DFT results

| Formula | Symmetry | Case | experiment | Method | Volume per atom [Å^3/atom] |
|---|---|---|---|---|---|
| AlBN₂ | #6 | -1.5% biaxial strain in the (100) plane | - | LDA | 9.0 |
| BiCdF₆Li | #143 | - | - | SCAN+rVV10 | 11.6 |
| delafossite silver aluminate | #166 | at 12 GPa | AgAlO2 (P63/mmc) at ambient pressure: volume 11.09 Å³/atom (diffraction) | PBEsol | 10.3 |
| ordered Sc₀.₅In₀.₂₅Ga₀.₂₅N | #10 | +2.4% biaxial strain in the (001) plane | - | PET-OMAD-S+D3(BJ) (machine-learned potential) | 11.2 |
| Cu₂Pt | #63 | - | - | AM05 | 12.7 |
| NbAuAl | P63/mmc | - | - | HSE06 | 16.6 |
| Au₄CaInZn | #119 | - | - | HISS | 19.5 |
| Ba₂Cd₂Cu₂S₅ | #12 | - | - | PET-OMAD-S+D3(BJ) (machine-learned potential) | 21.1 |
| Ba₂O₆SeZn | #225 | - | - | r2SCAN | 12.7 |
| IrMo₃Pt₂ | #123 | - | - | OFR2 | 14.9 |
| tetragonal copper cadmium germanium selenide | - | +0.8% uniaxial strain along [100] | - | PBEsol | 22.7 |
| Cd3Zn3S4Se2 | P3m1 | - | - | Stillinger-Weber (force field) | 23.2 |
| CuGe₂LaRh | #119 | - | - | PBEsol | 18.1 |
| calcium trisulfide (CaS₃) | #41 | - | - | BEEF-vdW | 23.2 |
| Ca2ZrGeN4 | P2/m | at 4 GPa | - | LDA | 11.7 |
| CoGeMnZr | #216 | - | - | r²SCAN+rVV10 | 13.4 |
| Cr3Si-type Nb₃Si | - | - | Nb3Si (Pm-3m): volume 18.79 Å³/atom (diffraction) | LDA | 16.0 |
| indium oxide (In₂O₃) | #12 | +1.5% uniaxial strain along [100] | unstrained In2O3 (R-3c): volume 12.61 Å³/atom (diffraction) | PBE0 | 12.2 |
| Mg3ZnGe2O8 | P-3m1 | - | - | rigid-ion Morse (force field) | 11.3 |
| ordered Cd₀.₅Hg₀.₅Be₂S₃ | #156 | - | - | LDA | 17.0 |
| Al₆CoLa | #123 | - | - | LDA | 17.8 |
| Li4Pd4Ge | I4/mmm | - | - | HSE06 | 13.8 |
| KS₂Sb | #15 | +0.75% uniaxial strain along [010] | - | PBEsol | 28.8 |
| Pt5Au | P4/mmm | +2.4% biaxial strain in the (001) plane | - | r2SCAN | 15.8 |
| AlB2-type ZrB2 | P6/mmm | - | volume 10.18 Å³/atom (diffraction) | SCAN+rVV10 | 10.2 |
| MgNi₂P₂ | #69 | - | - | HSE12 | 13.0 |
| ordered Si₀.₂₅Ge₀.₇₅O₂ | #1 | - | - | PBEsol | 16.0 |
| AgAl₃Ti₄ | #47 | - | - | TPSS | 16.1 |
| Ge₃O₈Ti | #21 | - | - | PBEsol | 10.8 |
| Ag3BiSe4 | C2/m | - | - | r2SCAN | 23.3 |
| HgMgO₃Zn | #10 | - | - | HSE06 | 12.0 |
| ordered CsZnAs₀.₅P₀.₅ | #12 | - | - | PBEsol | 28.6 |